Task: estimate the LDA result for the (010) surface of Mg2CdS2Se in Cmc21 (10.7 Å film).
Answer: E_vac − E_CBM 4.12 eV

Q: What does N12 give for a C substitutional on N (C_N) in ruthenium dinitride in Pnnm, #58 (6.25% C-doped)?
A: The density of electronic states g(E) within roughly 0.4 eV on either side of the Fermi level is 0.478 states/eV per atom.

Q: What does PBEsol give for a (110) film of SrSiAs2 (about 10 Å thick (on the ordered crystal's own axes), with P for the outermost As)?
A: The average nearest-neighbour interatomic distance is 2.467 Å, the thickness t measured between outermost atomic centres is 8.534 Å and the distance from a substituted site to the nearest host atom in the film is 2.110 Å.

Task: estimate the r2SCAN result for a neutral Ir vacancy (V_Ir) (site 1 of 2) in Ir₃CuAl₄ in P4/mmm, #123 (32-atom supercell, referenced to the pure elements).
Answer: formation energy 1.88 eV

Q: What does HSE06 give for a Mg substitutional on Ti (Mg_Ti) in ZrTi₆Sb₆ in P6/mmm, #191 (1-in-12 replacement)?
A: The density of electronic states g(E) within roughly 0.4 eV on either side of the Fermi level is 0.351 states/eV per atom.

Task: estimate the PBEsol result for a (110) film of TiAg2Al (about 8 Å thick).
Answer: lattice parameter along the a axis 4.184 Å, lattice parameter b 7.411 Å, average nearest-neighbour interatomic distance 2.713 Å and thickness t measured between outermost atomic centres 6.485 Å

Q: What does r2SCAN give for Ti₂V₂C₃ (001) in C2/m, #12 (14.8 Å thick film) (remark: doubtful)?
A: The vacuum work function is 3.77 eV.

Q: What does r2SCAN give for BaRh₂B₂ in I4/mmm, #139?
A: The volume is 17.5 Å^3/atom.
In experiments on it, the volume is 17.24 Å³/atom (diffraction).

Task: estimate the PBEsol result for Ti₂CoIn in C2/m, #12.
Answer: density of electronic states g(E) within roughly 0.2 eV on either side of the Fermi level 0.889 states/eV per atom

Q: What does TASK give for TiPt₂Ga (101̄0) in P6₃/mmc, #194 (10.9 Å thick film)?
A: The density of electronic states g(E) within roughly 0.2 eV on either side of the Fermi level is 0.507 states/eV per atom.

Q: What does HSE06 give for the (110) surface of Ba4SrZn5 in P4/mmm (11.2 Å film)?
A: The density of electronic states g(E) within roughly 0.2 eV on either side of the Fermi level is 0.792 states/eV per atom.

Q: What does HSEsol give for Ba₃Mg₂As₄ (010) in C2/m, #12 (6.8 Å thick film) (remark: doubtful: the gap is so narrow that the bands may be crossed or inverted)?
A: The calculated lowest direct bandgap is 0.096 eV.

Task: estimate the HSE06 result for a Ga substitutional on Al (Ga_Al) in delafossite copper aluminum dioxide in R3̄m, #166 (1-in-7 replacement) (remark: doubtful: it includes the strain energy of another functional's geometry).
Answer: energy of substitution 3.18 eV

Task: estimate the r2SCAN result for a Zn substitutional on Ga (Zn_Ga) (10-fold site) in ScIr₂Ga₄ in R3̄m, #166 (1-in-16 replacement).
Answer: density of electronic states g(E) within roughly 0.4 eV on either side of the Fermi level 0.430 states/eV per atom

Q: What does MS1 give for europium hydride bromide in P4/nmm, #129?
A: The maximum spin magnetic moment on a single atom is 6.641 μ_B.

Task: estimate the r2SCAN result for a S substitutional on C (S_C) in rhombohedral trinickel carbide (1-in-8 replacement).
Answer: density of electronic states g(E) within roughly 0.4 eV on either side of the Fermi level 0.579 states/eV per atom